Computed values

We ran r2SCAN on UNb2B4 [Immm, orthorhombic] (spin polarisation off) and found that its D_calc is 9.48 g cm⁻³, its cohesive energy is 6.76 eV/atom and its Fermi-level density of states is 0.455 per eV per atom.

When ordered Mg1.5Cd1.5Bi2 [Pm, monoclinic] is calculated with r2SCAN, the average volume per atom is 28.4 Å³ per atom.

We ran HSE06 on V(OH)2 [P-3m1, trigonal] and found that its computed bandgap is 2.75 eV.

When Na3TlCeO5 [C2/m, monoclinic] is calculated with r2SCAN, the average volume per atom is 13.8 Å³ per atom.

When PdOsCl6 [R3] is calculated with r2SCAN, the formation energy per atom is -0.62 eV/atom.

We ran r2SCAN+U on Fe3CrO6 [Pna21] and found that its formation energy per atom is -1.84 eV/atom.

When Gd(NH2)3 [R-3c] is calculated with r2SCAN+rVV10, the magnetic moment per atom is 0.00 μB/atom.

When MgMnO2(OH)2 [Fdd2, orthorhombic] is calculated with a study of an altermagnet's splitting in HSE06 (with r2SCAN's k-mesh correction), the mean altermagnetic spin-splitting energy calculated with the HSE06 hybrid functional is 0.043 eV.

Measurements on CoTe2 (Pnnm) find a density of 8 g/cm³ (marcasite, from X-ray cell) and a cohesive energy of 3.1 eV per atom (marcasite, atomization enthalpy at 298 K, emf cell). When marcasite-type CoTe2 is calculated with r2SCAN, the D_calc is 7.77 g cm⁻³, the energy relative to the most stable decomposition products is -34 meV per atom, the cohesive energy is 3.26 eV/atom and the Fermi-level density of states is 0.25 per eV per atom.

We ran PBE on LuB [R-3m, rhombohedral] and found that its average volume per atom is 15.6 Å³ per atom.

In the lab, KGaO2 (Pbca) shows a density of 3.78 g/cm³. When KGaO2 [Pna21, orthorhombic] is calculated with r2SCAN, the D_calc is 3.82 g cm⁻³ and the cohesive energy is 4.35 eV/atom.

We ran PBE on LuCuGe [P63mc] and found that its formation energy per atom is -0.64 eV/atom.

We ran PBE on KAg2SbSe4 [I222, orthorhombic] and found that its D_calc is 4.67 g cm⁻³, its energy relative to the most stable decomposition products is 21 meV per atom and its cohesive energy is 2.76 eV/atom.

We ran r2SCAN+U on CsVF3 [R-3m] and found that its average volume per atom is 16.7 Å³ per atom.

Experiment gives TlAlF4 (P4/mmm) a density of 6.09 g/cm³ (tetragonal). When TlAlF4 [P4/mmm] is calculated with r2SCAN, the D_calc is 6.09 g cm⁻³, the energy relative to the most stable decomposition products is 7 meV per atom and the cohesive energy is 4.78 eV/atom.

When Sr2CoUO6 [P21/c, monoclinic] is calculated with a study of an altermagnet's splitting in HSE06 (with r2SCAN+U's k-mesh correction) (remark: from a coarse k-mesh), the mean altermagnetic spin-splitting energy calculated with the HSE06 hybrid functional is 0.022 eV.

When NaMnGe2O6 [C2/c, monoclinic] is calculated with r2SCAN+U+rVV10, the D_calc is 4.64 g cm⁻³ and the energy relative to the most stable decomposition products is 1 meV per atom.

We ran r2SCAN on Na5Co2S4Br [I4mm, tetragonal] and found that its D_calc is 2.86 g cm⁻³, its energy relative to the most stable decomposition products is -5 meV per atom and its cohesive energy is 3.46 eV/atom.

Measurements on MgTe (P63mc) find a volume of 32.42 Å³/atom (diffraction). When zinc blende MgTe is calculated with r2SCAN, the average volume per atom is 33.8 Å³ per atom.

We ran r2SCAN on BaTe3 [P-421m, tetragonal] and found that its shear modulus G is 17 GPa and its tensile modulus is 42 GPa.

When TbPtGe [Imm2, orthorhombic] is calculated with PBE, the D_calc is 11.91 g cm⁻³, the energy relative to the most stable decomposition products is -129 meV per atom and the Fermi-level density of states is 0.34 per eV per atom.

When Li2TeO3 [Cc] is calculated with r2SCANh, the computed smallest direct gap is 4.56 eV, the D_calc is 4.20 g cm⁻³ and the energy relative to the most stable decomposition products is 113 meV per atom.

We ran r2SCAN on CaAuP [P63/mmc, hexagonal] and found that its formation energy per atom is -1.01 eV/atom.

We ran r2SCAN on EuRhCuP2 [P4/nmm] and found that its computed bandgap is 0.00 eV.

We ran PBE on Mn3CoSi [P213, cubic] and found that its magnetic moment per atom is 0.00 μB/atom.

We ran r2SCAN+rVV10 on KCrSe [P4/nmm, tetragonal] and found that its computed bandgap is 0.00 eV.

We ran r2SCAN+rVV10 on Ta2NSe2 [P-3m1, trigonal] and found that its D_calc is 10.25 g cm⁻³, its energy relative to the most stable decomposition products is 130 meV per atom, its cohesive energy is 6.38 eV/atom and its Fermi-level density of states is 0.30 per eV per atom.

Experimentally, Na2Ca(SO4)2 (C2/c) has a volume of 12.88 Å³/atom (diffraction). When glauberite (Na2Ca(SO4)2) is calculated with r2SCAN0, the average volume per atom is 12.4 Å³ per atom.

When Na2LaBiS4 [I-4m2] is calculated with rev-vdW-DF2, the D_calc is 4.49 g cm⁻³.

We ran PBE on Pd6AlGe2 [P-62m, hexagonal] and found that its K0 is 148 GPa.

We ran r2SCAN+U on Li3FeO4 [Cmmm, orthorhombic] and found that its largest local moment is 2.53 μ_B, its volume magnetization μ0M is 0.00 T, its abs((N_↑ − N_↓)/(N_↑ + N_↓)) at EF is 0.0 % and its energy by which FM order is favored over the best competing order is -5.1 meV per magnetic atom.

We ran G0W0@r2SCAN on γ-FeO(OH) [Cmc21, orthorhombic] and found that its minimum spin-conserving direct band gap (r2SCAN+G0W0) is 2.77 eV, its CBM exchange splitting ΔEex (G₀W₀/r²SCAN) is 0.00 eV, its QP gap Eg from r2SCAN-based G0W0 is 2.77 eV and its valence band edge spin splitting (G0W0 on r2SCAN) is 0.00 eV.